DFT results

Calculations on orthorhombic Cd$_{4}$Se$_{2}$STe [Amm2] with GGA-PBE yield a crystal density of 5.242 g/cm³, a mean nearest-neighbour distance of 2.651 angstrom, a lattice parameter a of 4.413 angstrom, a b-axis length of 8.833 angstrom, a lattice parameter c of 12.47 angstrom and a mean S–neighbor distance (4 nearest neighbors) of 2.623 angstrom.
Calculations on tetragonal ScZr$_{2}$TaO$_{8}$ [I$\bar{4}$] with GGA-PBE yield a crystal density of 6.536 g/cm³, a mean nearest-neighbour distance of 2.018 angstrom, a lattice parameter a of 5.091 angstrom, a lattice parameter c of 10.52 angstrom and a mean Zr–neighbor distance (4 nearest neighbors) of 2.140 angstrom.
Calculations on tetragonal BaSrAu$_{4}$O$_{8}$ [I$\bar{4}$] with GGA-PBE yield a crystal density of 8.867 g/cm³, a mean nearest-neighbour distance of 2.125 angstrom, a lattice parameter a of 6.435 angstrom, a lattice parameter c of 10.32 angstrom, a mean Ba–neighbor distance (8 nearest neighbors) of 2.781 angstrom and a mean Sr–neighbor distance (8 nearest neighbors) of 2.681 angstrom.
Calculations on hexagonal MgLaGa [P$\bar{6}$2m] with GGA-PBE yield a crystal density of 5.011 g/cm³, a mean nearest-neighbour distance of 3.032 angstrom, a lattice parameter a of 7.595 angstrom, a lattice parameter c of 4.636 angstrom and a mean Ga–neighbor distance (9 nearest neighbors) of 3.109 angstrom. Measurements on MgLaGa (P-62m) find a = 7.602, c = 4.596 Å (diffraction).
With PBE+D3(BJ), we obtain for monoclinic In$_{2}$SSe [Cm] a crystal density of 5.079 g/cm³, a mean nearest-neighbour distance of 2.569 angstrom, a lattice parameter a of 16.59 angstrom, a b-axis length of 3.959 angstrom, a lattice parameter c of 6.854 angstrom and a β (conventional cell) of 98.34 °.
With GGA-PBEsol, we obtain for orthorhombic In$_{2}$Ga$_{2}$Te$_{3}$Se [Fmm2] a crystal density of 6.245 g/cm³, a mean nearest-neighbour distance of 2.732 angstrom, a lattice parameter a of 6.571 angstrom, a b-axis length of 11.53 angstrom, a lattice parameter c of 11.66 angstrom and a mean Se–neighbor distance (2 nearest neighbors) of 2.442 angstrom.
Calculations on orthorhombic ScAlPb$_{4}$Nb$_{2}$O$_{12}$ [Amm2] with GGA-PBE yield a crystal density of 7.933 g/cm³, a mean nearest-neighbour distance of 2.043 angstrom, a lattice parameter a of 8.093 angstrom, a b-axis length of 7.971 angstrom, a lattice parameter c of 8.297 angstrom and a mean Sc–neighbor distance (5 nearest neighbors) of 2.089 angstrom.
With r²SCAN, we obtain for Ti2VW3N6 [Imm2] a crystal density of 11.16 g/cm³, a mean nearest-neighbour distance of 2.127 angstrom, a lattice parameter a of 5.541 angstrom, a b-axis length of 8.523 angstrom, a lattice parameter c of 4.928 angstrom and a mean V–neighbor distance (6 nearest neighbors) of 2.138 angstrom.
With GGA-PBE, we obtain for In4GaAlAsP5 [Cm] a crystal density of 4.361 g/cm³, a mean nearest-neighbour distance of 2.498 angstrom, a lattice parameter a of 18.04 angstrom, a b-axis length of 4.132 angstrom, a lattice parameter c of 8.246 angstrom and a β (conventional cell) of 103.2 °.
With GGA-PBEsol, we obtain for BaPbSr2Sn4O12 [P4/mmm] a crystal density of 7.230 g/cm³, a mean nearest-neighbour distance of 2.205 angstrom, a lattice parameter a of 5.776 angstrom, a lattice parameter c of 8.170 angstrom, a mean Ba–neighbor distance (12 nearest neighbors) of 2.914 angstrom and a mean Pb–neighbor distance (12 nearest neighbors) of 2.909 angstrom.
Calculations on triclinic Mg$_{3}$ZnSi$_{4}$N$_{8}$ [P1] with GGA-PBEsol yield a crystal density of 3.564 g/cm³, a mean nearest-neighbour distance of 1.824 angstrom, a lattice parameter a of 5.006 angstrom, a b-axis length of 5.267 angstrom, a lattice parameter c of 6.409 angstrom and a mean Zn–neighbor distance (4 nearest neighbors) of 2.056 angstrom.
Calculations on Y7InO12 [Pm] with r²SCAN yield a crystal density of 5.677 g/cm³, a mean nearest-neighbour distance of 2.230 angstrom, a lattice parameter a of 9.128 angstrom, a b-axis length of 3.379 angstrom, a lattice parameter c of 9.225 angstrom and a β (conventional cell) of 107.2 °.
With GGA-PBEsol, we obtain for Nb2O5 [P2/m] a crystal density of 4.592 g/cm³, a mean nearest-neighbour distance of 1.929 angstrom and a mean Nb–neighbor distance (6 nearest neighbors) of 1.988 angstrom. When Nb2O5 (P2/m) is measured, the density is 4.55 g/cm³ (H-Nb2O5).
Calculations on seifertite (SiO2) [Pbcn] with r²SCAN yield a crystal density of 4.346 g/cm³, a mean nearest-neighbour distance of 1.763 angstrom, a lattice parameter a of 4.072 angstrom, a b-axis length of 5.030 angstrom, a lattice parameter c of 4.483 angstrom and a mean Si–neighbor distance (6 nearest neighbors) of 1.782 angstrom. Measurements on it find a density of 4.3 g/cm³ (seifertite) and a = 4.099, b = 5.018, c = 4.547 Å (powder, on the paper's own axes).
With GGA-PBE, we obtain for tetragonal PtRhCo$_{4}$Ni$_{2}$Al$_{8}$ [I4/mmm] a crystal density of 7.265 g/cm³, a mean nearest-neighbour distance of 2.499 angstrom, a lattice parameter a of 4.119 angstrom, a lattice parameter c of 23.36 angstrom, a mean Rh–neighbor distance (14 nearest neighbors) of 2.762 angstrom and a mean Pt–neighbor distance (14 nearest neighbors) of 2.764 angstrom.
Calculations on monoclinic Hf$_{3}$ZrTe$_{5}$Se$_{3}$ [Cm] with r2SCAN+D3(BJ) yield a crystal density of 7.149 g/cm³, a mean nearest-neighbour distance of 2.758 angstrom, a lattice parameter a of 27.42 angstrom, a b-axis length of 3.891 angstrom, a lattice parameter c of 6.726 angstrom and a β (conventional cell) of 103.6 °.
With r²SCAN, we obtain for triclinic IrPtRh$_{4}$Co$_{6}$ [P1] a crystal density of 12.50 g/cm³, a mean nearest-neighbour distance of 2.529 angstrom, a lattice parameter a of 4.925 angstrom, a b-axis length of 5.366 angstrom, a lattice parameter c of 6.815 angstrom and a mean Ir–neighbor distance (12 nearest neighbors) of 2.624 angstrom.
With GGA-PBE, we obtain for monoclinic NaLiTi$_{2}$O$_{4}$ [C2/m] a crystal density of 3.912 g/cm³, a mean nearest-neighbour distance of 2.099 angstrom, a lattice parameter a of 10.71 angstrom, a b-axis length of 2.958 angstrom, a lattice parameter c of 5.140 angstrom and a β (conventional cell) of 98.66 °.
With GGA-PBE, we obtain for monoclinic ScIn$_{2}$AlGa$_{2}$N$_{6}$ [Cm] a crystal density of 5.429 g/cm³, a mean nearest-neighbour distance of 2.004 angstrom, a lattice parameter a of 12.31 angstrom, a b-axis length of 3.360 angstrom, a lattice parameter c of 8.021 angstrom and a β (conventional cell) of 104.5 °.
Calculations on Zr3NbB8 [P6/mmm] with GGA-PBE yield a crystal density of 6.264 g/cm³, a mean nearest-neighbour distance of 2.047 angstrom, a lattice parameter a of 6.304 angstrom, a lattice parameter c of 3.490 angstrom, a mean Zr–neighbor distance (12 nearest neighbors) of 2.525 angstrom and a mean Nb–neighbor distance (12 nearest neighbors) of 2.509 angstrom.
With GGA-PBE, we obtain for Ba2TiRuO6 [P4/mmm] a crystal density of 6.581 g/cm³, a mean nearest-neighbour distance of 2.172 angstrom, a lattice parameter a of 4.019 angstrom, a lattice parameter c of 8.118 angstrom and a mean Ba–neighbor distance (12 nearest neighbors) of 2.851 angstrom.
Calculations on hexagonal tin dioxide (SnO$_{2}$) [P6$_{2}$22] with GGA-PBE yield a crystal density of 3.583 g/cm³, a mean nearest-neighbour distance of 1.951 angstrom, a lattice parameter a of 6.033 angstrom, a lattice parameter c of 6.648 angstrom and a mean Sn–neighbor distance (4 nearest neighbors) of 1.951 angstrom. As measured, SnO2 (P42/mnm) has a density of 7 g/cm³ (288 to 298 K).
Calculations on orthorhombic Sb$_{4}$Se$_{5}$S [Pmn2$_{1}$] with PBE+D3(BJ) yield a crystal density of 5.828 g/cm³, a mean nearest-neighbour distance of 2.656 angstrom, a lattice parameter a of 3.964 angstrom, a b-axis length of 11.68 angstrom, a lattice parameter c of 11.25 angstrom and a ⟨d$_{NN}$⟩ for Se of 2.701 angstrom.
With GGA-PBE, we obtain for tetragonal CoAu [P4/mmm] a crystal density of 14.56 g/cm³, a mean nearest-neighbour distance of 2.732 angstrom, a mean Au–neighbor distance (12 nearest neighbors) of 2.744 angstrom and a mean Co–neighbor distance (12 nearest neighbors) of 2.744 angstrom.
With GGA-PBE, we obtain for rhombohedral CsRbPtCl$_{3}$Br$_{3}$ [R3m] a crystal density of 4.128 g/cm³, a mean nearest-neighbour distance of 2.722 angstrom, a lattice parameter a of 7.541 angstrom, a lattice parameter c of 18.61 angstrom, a mean Rb–neighbor distance (12 nearest neighbors) of 3.788 angstrom and a mean Cs–neighbor distance (12 nearest neighbors) of 3.788 angstrom.
Calculations on monoclinic BaSrHfZrO$_{6}$ [C2/c] with r²SCAN yield a crystal density of 6.889 g/cm³, a mean nearest-neighbour distance of 2.208 angstrom, a lattice parameter a of 8.270 angstrom, a b-axis length of 8.327 angstrom, a lattice parameter c of 8.269 angstrom and a β (conventional cell) of 90.00 °.
Calculations on Sc2TiSiO7 [Cm] with GGA-PBEsol yield a crystal density of 3.429 g/cm³, a mean nearest-neighbour distance of 1.778 angstrom, a lattice parameter a of 6.402 angstrom, a b-axis length of 8.670 angstrom, a lattice parameter c of 4.952 angstrom and a β (conventional cell) of 101.7 °.
Calculations on tetragonal BaTeS$_{2}$ [P$\bar{4}$2$_{1}$m] with GGA-PBEsol yield a crystal density of 5.357 g/cm³, a mean nearest-neighbour distance of 2.676 angstrom, a lattice parameter a of 7.210 angstrom, a lattice parameter c of 3.924 angstrom, a mean Te–neighbor distance (2 nearest neighbors) of 2.477 angstrom and a mean S–neighbor distance (2 nearest neighbors) of 2.777 angstrom.
Calculations on orthorhombic ZnCd$_{3}$ [Immm] with GGA-PBEsol yield a crystal density of 8.191 g/cm³, a mean nearest-neighbour distance of 2.796 angstrom, a lattice parameter a of 2.877 angstrom, a b-axis length of 4.630 angstrom, a lattice parameter c of 12.26 angstrom and a mean Zn–neighbor distance (12 nearest neighbors) of 3.064 angstrom.
Calculations on monoclinic CdZn$_{5}$TeS$_{2}$Se$_{3}$ [Cm] with DFT-LDA yield a crystal density of 5.374 g/cm³, a mean nearest-neighbour distance of 2.383 angstrom, a lattice parameter a of 19.67 angstrom, a b-axis length of 3.966 angstrom, a lattice parameter c of 6.922 angstrom and a β (conventional cell) of 96.75 °.
Calculations on cubic ZrSn$_{3}$C$_{4}$ [P$\bar{4}$3m] with GGA-PBEsol yield a crystal density of 6.409 g/cm³, a mean nearest-neighbour distance of 2.181 angstrom, a lattice parameter a of 5.044 angstrom, a mean Zr–neighbor distance (4 nearest neighbors) of 2.178 angstrom and a mean Sn–neighbor distance (4 nearest neighbors) of 2.186 angstrom.
Calculations on SnCl4 [P2/c] with PBE+D3(BJ) yield a crystal density of 3.180 g/cm³, a lattice parameter a of 6.351 angstrom, a b-axis length of 7.261 angstrom, a lattice parameter c of 6.219 angstrom, a β (conventional cell) of 108.4 ° and a mean Sn–neighbor distance (6 nearest neighbors) of 2.495 angstrom.